crystal & space group & method & V/N [Å3/atom] & lab value \\
\hline
nevskite (BiSe) & P-3m1 & rev-vdW-DF2 & 30.0 & BiSe (Fm-3m): volume 26.87 Å³/atom (diffraction) \\